{"compound": "NbRh3", "space_group": "Pm-3m, No. 221", "method": "B3LYP", "c33 [GPa]": 409, "c44 [GPa]": 171, "c66 [GPa]": 171}
{"compound": "half-Heusler TiNiSn", "method": "hybrid DFT (HSE06)", "bulk modulus [GPa]": 141, "experiment": "bulk modulus = 124.9 GPa"}